Calculated properties

calcite-type gallium borate / DFT-LDA (remark: without LO-TO splitting) / highest optical phonon frequency at Γ: 1255 cm⁻¹
rhombohedral AlGaIn2O6 [R3], [0001] axis strained uniaxially by +1% / GW (G₀W₀@PBEsol) / computed band gap: 3.79 eV
orthorhombic ordered Hf0.75Zr0.25N [Cmmm] / PET-OMat-S (machine-learned potential) / V/N: 11.8 Å³ per atom
nevskite (bismuth monoselenide) / r2SCAN+D3(BJ) / formation energy per atom: -0.36 eV/atom [experiment: formation enthalpy -48.1 kJ/mol (298.15 K, direct synthesis calorimetry)]
titanium dioxide(B) [C2/m], +3.6% strain along [010], no Poisson relaxation / SevenNet-0 (machine-learned potential) / E(ε) − E(0): 12.99 meV atom⁻¹ / uniaxial stress σ (positive in tension): 8.992 GPa
orthorhombic Al3PAs2 [Imm2] / GFN1-xTB (tight binding) / V/N: 21.5 Å³ per atom
hexagonal ordered W0.5Mo0.5N [P63/mmc], +3% strain along [1-100], no Poisson relaxation / SCAN / computed band gap: 0.00 eV
orthorhombic ordered In0.25Ga0.75Sb [Amm2] / r2SCAN+D3(BJ) (remark: doubtful: so small a gap may close between the k-points) / computed band gap: 0.02 eV [experiment: In0.25Ga0.75Sb (alloy, F-43m): band gap 0.5 eV (polycrystal, 300 K, electrical and optical)]
rhombohedral ordered SnS1.25Se0.75 [R3m] / GLLB-SC / computed band gap: 1.23 eV [experiment: SnS1.25Se0.75 (alloy, P-3m1): optical gap 1.71 eV (300 K, piezoreflectance)]
monoclinic rhodium silicide [P21/c], [001] axis strained uniaxially by -2.4% / PET-OMAD-S (machine-learned potential) / E(ε) − E(0): 4.726 meV atom⁻¹ / uniaxial stress σ (positive in tension): -4.957 GPa
orthorhombic PAsO4 [Pnma] / r2SCAN+D3(BJ) / unit cell dimension a: 8.304 Å / unit-cell edge length b: 5.034 Å / length of lattice vector c: 7.116 Å / density ρ: 3.793 g cm⁻³ / mean distance to the closest neighbouring atom: 1.576 Å / distance from phosphorus to the closest atom in its first coordination shell: 1.478 Å [experiment: a = 8.431, b = 5.023, c = 7.204 Å (diffraction, on the paper's own axes)]
Al3GaP4 [P-43m], +0.75% uniaxial strain along [001] / DFT (PBEsol) / computed minimum direct band gap: 1.462 eV
fluorite-type CuAl2, biaxially strained by +1% in the (111) plane / DFT (PBEsol) / unit cell dimension a: 5.757 Å / density ρ: 4.091 g cm⁻³ / mean distance to the closest neighbouring atom: 2.478 Å / distance from copper to the closest atom in its first coordination shell: 2.478 Å / largest Cu–ligand distance in the first coordination shell: 2.498 Å / εzz (z normal to the (111) plane): -0.578 % [experiment: unstrained CuAl2 (I4/mcm): density 4.35 g/cm³]
orthorhombic Sn2GeSiO8 [Cmm2], (001) plane strained biaxially by +2%, remaining dimensions unchanged / AM05 / harmonic average of the effective mass of holes over crystal directions: 1.619 mₑ / E(ε) − E(0): 9.594 meV atom⁻¹ / ⟨σ∥⟩ (tension positive): 6.749 GPa
h-BN [P63/mmc] / B3PW91 / computed band gap: 5.19 eV [experiment: band gap 5.9 eV (h-BN, approximate)]
cubic potassium hexachlorotungstate(IV) [Fm-3m], biaxially strained by +1% in the (001) plane / DFT (PBE) / DOS within ~0.2 eV of EF: 1.253 states/eV per atom / E(ε) − E(0): 0.230 meV atom⁻¹ / ⟨σ∥⟩ (tension positive): 0.171 GPa